Simulation summary

VSb2S6 (R3, rhombohedral) by rev-vdW-DF2 → formation energy per atom -0.4 eV atom⁻¹
MnGeO3 (R32) by PBEsol (remark: not the ground state) → volume per atom 10 Å3/atom [experiment: MnGeO3 (Pbca): volume = 12.20 Å³/atom (diffraction)]
CsCu2P (I41/amd), at 0.5 GPa by HSE06 → average electron effective mass 0.42 m_e
ordered InP0.5As0.5 (Pm, monoclinic), +2.4% biaxial strain in the (001) plane by r2SCAN → longest P bond length in the first coordination shell 2.614 Å, relative change in the (001) interplanar spacing -1.353 %